Simulation summary

According to evGW0 from r²SCAN, CaSiN2 [Pna21] has an evGW0 direct band gap of 5.72 eV. Experimentally, CaSiN2 (orthorhombic, Pbca) has an optical gap of 4.16 eV (approximate value, diffuse reflection spectrum).
At the r2SCAN level, NaTlS2 [Pna21] shows a density of 4.27 g/cm³, an energy relative to the most stable decomposition products of -6 meV per atom and a cohesive energy of the solid of 2.96 eV atom⁻¹.
According to GW (G0W0@r²SCAN), orthorhombic Li4GeO4 [Cmcm] (start: r²SCAN) has a calculated band gap Eg of 7.69 eV.
At the HSE06 level, trigonal AgSbP2S6 [P-31c] shows a calculated Eg (direct) of 2.42 eV.
At the HSEsol level, orthorhombic BaTlPO4 [Pnma] shows a total magnetic moment per atom of 0.00 μB/atom.
According to r2SCAN, trigonal EuGe2 [P-3m1] has a calculated band gap Eg of 0.00 eV.
According to the learned potential PET-MAD, at its own relaxed structure and not DFT's, rhombohedral In2Pt4OsHf3 [R-3m] has an equilibrium volume V0 from a machine-learned potential of 17.85 A^3/atom, a formation energy calculated with a machine-learned force field (MLFF) of -0.855 eV atom⁻¹ and an energy above competing phases from a machine-learned potential of 82 meV per atom.
According to r2SCAN, Sr3YV2O8 [Cm] has a volume per atom of 13.0 A^3/atom.
According to r2SCAN, orthorhombic AgLiB2S4 [F222] has a total magnetic moment per atom of 0.00 μB/atom.
At the r2SCAN level, monoclinic TiRbSe2 [C2/c] shows a formation energy from the elements of -1.44 eV atom⁻¹.
According to r2SCAN, monoclinic NbMn5O12 [C2/m] (remark: the magnetic order is undecided) has a site magnetic moment (max.) of 2.65 μB, a μ0M of 0.00 T, a spin polarization ratio at the Fermi energy (absolute value) of 0.0 % and a min(E_non-FM) − EFM of -23 meV per magnetic atom.
According to r²SCANh, LaLu3O6 [P63/m] has a calculated band gap Eg of 4.95 eV.
According to PBE, tetragonal MgRbP [P4/nmm] has a volume per atom of 27.4 A^3/atom.
At the r2SCAN level, orthorhombic TlLiCl2 [Cmcm] shows a modulus of rigidity of 7.9 GPa and a Young's modulus of elasticity of 21 GPa.
At the r2SCAN level, trigonal BaPbAs2O8 [P321] shows a density of 5.60 g/cm³, an energy relative to the most stable decomposition products of 60 meV per atom and a cohesive energy of the solid of 4.42 eV atom⁻¹.
According to r2SCAN, tetragonal Be4URbAs4 [P4/mmm] has a volume per atom of 18.8 A^3/atom.
According to HSE06, cubic AlInMgF6 [F-43m] has a calculated Eg (direct) of 4.84 eV.
At the r2SCAN level, tetragonal Co4FeMn2W [P4/mmm] shows a formation energy from the elements of -0.12 eV atom⁻¹.
At the a test of r²SCAN+U's magnetic order (no splitting calculated) level, trigonal MoAl2F9 [P-3m1] shows a mean AM spin splitting at the HSE06 level of 0.000 eV.
At the r²SCAN+U level, BaFeO3 [R3m] shows a site magnetic moment (max.) of 3.77 μB, a μ0M of 0.00 T and a min(E_non-FM) − EFM of -63.2 meV per magnetic atom. Measurements on BaFeO3 (cubic perovskite, Pm-3m) find a saturation moment per atom of 0.7 μB (powder, in a saturating field, magnetisation).
At the PBEsol level, tetragonal ZnCuZrSc [P4/nmm] shows a site magnetic moment (max.) of 0.17 μB, a μ0M of 0.08 T, a spin polarization ratio at the Fermi energy (absolute value) of 7 % and a min(E_non-FM) − EFM of 4 meV per magnetic atom.
At the r2SCAN level, orthorhombic AlLiSiO4 [C2221] shows a density of 2.59 g/cm³, an energy relative to the most stable decomposition products of 31 meV per atom and a cohesive energy of the solid of 6.04 eV atom⁻¹. Experimentally, AlLiSiO4 (eucryptite) has a density of 2.667 g/cm³.
According to an optimally tuned hybrid (PBE-based, with a spin-orbit correction), tetragonal AgKF2 [I41/amd] has a calculated difference between the minimum direct gap and the fundamental gap with the optimally tuned hybrid functional of 0.46 eV.
At the r2SCAN level, monoclinic KBPO4F [Cc] shows a volume per atom of 12.9 A^3/atom.